Simulation summary

Calculations on In2Si2O7 (C2/m) with DFT (PBE) yield an atomic volume of 12 A^3/atom. Experiment gives In2Si2O7 (C2/m) a volume of 11.89 Å³/atom (300 K, diffraction). With DFT (PBEsol), we obtain for AuSn2 (Pbca) an atomic volume of 24 A^3/atom. Measurements on it find a volume of 23.88 Å³/atom (diffraction). With DFT (PBEsol), we obtain for D023 ZrAl3 (I4/mmm) an atomic volume of 17 A^3/atom. Measurements on it find a volume of 17.28 Å³/atom (diffraction). Calculations on Sn3SiGeC3 (R3m) with PET-OMat-S (machine-learned potential) yield an atomic volume of 17 A^3/atom.